Within PET-OMat-S+D3(BJ) (machine-learned potential), Sc2Sb2Se3S3 (Pm, #6) is found to have an atomic volume of 24.1 Å³/atom.

Fr2ScAgCl6 (Fm-3m, #225) was studied in PET-MAD-S 1.6+D3(BJ) (machine-learned potential), where its atomic volume equals 28.4 Å³/atom.

PtAg2 (P-3m1, #164) was studied in PET-MAD-S 1.6 (machine-learned potential), where its atomic volume equals 16.5 Å³/atom.

Au2Al (Pnma, #62) was studied in MACE-MPA-0 (machine-learned potential), where its atomic volume equals 17.0 Å³/atom.

Within r²SCAN, WSi3C4 (Cm, #8) is found to have an atomic volume of 11.1 Å³/atom.

Within HSE06, Mg2Ni10AsP3 (C2, #5) is found to have an atomic volume of 12.4 Å³/atom.

Within MACE-MPA-0 (machine-learned potential), Rb2Hg4ScAlTe8 (P222) is found to have an atomic volume of 41.4 Å³/atom.

Within PBEsol, AgPd5Cd2 (I4/mmm, #139) is found to have an atomic volume of 15.8 Å³/atom.

Zr2C (P-3m1, #164) was studied in r2SCAN+SOC, where its atomic volume equals 17.5 Å³/atom.

RhCu5 (C2/m, #12) was studied in PET-OMat-S (machine-learned potential), where its atomic volume equals 12.3 Å³/atom.

Within r²SCAN, padmaite (PdBiSe) is found to have an atomic volume of 22.9 Å³/atom.

Within PET-OMAD-S (machine-learned potential), Sc2Se2Te (Immm) is found to have an atomic volume of 25.7 Å³/atom.

Within r²SCAN, ordered LaIn0.5Ga0.5 (Fm-3m, #225) is found to have an atomic volume of 29.0 Å³/atom.

Within PBEsol, La2AgGa2 (P4/mbm, #127) is found to have an atomic volume of 23.8 Å³/atom.

Within HSE06, chalcopyrite AgInS2 is found to have an atomic volume of 24.8 Å³/atom. Experiment gives it a volume of 24.16 Å³/atom (diffraction).

Within r²SCAN, CsKNa2Se2 (P4mm, #99) is found to have an atomic volume of 31.6 Å³/atom.

Within r²SCAN, In5GaAl2N4P4 (Pm, #6) is found to have an atomic volume of 18.4 Å³/atom.

Within SOGGA, Nb6MoW (Cmmm) is found to have an atomic volume of 16.8 Å³/atom.

Within PBEsol, As2Se3 (Pnma, #62) is found to have an atomic volume of 23.6 Å³/atom. Experimentally, As2Se3 (P21/c) has a volume of 25.62 Å³/atom (diffraction).

Within MACE-MPA-0 (machine-learned potential), TiNi4Al5 (P4/mmm, #123) is found to have an atomic volume of 12.8 Å³/atom.

Within r²SCAN, ZrRhAs (F-43m) is found to have an atomic volume of 18.7 Å³/atom.

Within r²SCAN, Zr4NiCu (I422, #97) is found to have an atomic volume of 18.6 Å³/atom.

W2IrRh3Al2 (I4mm) was studied in PBEsol, where its atomic volume equals 13.8 Å³/atom.

HfTi3Co2Au2 (Cm, #8) was studied in PBEsol, where its atomic volume equals 15.4 Å³/atom.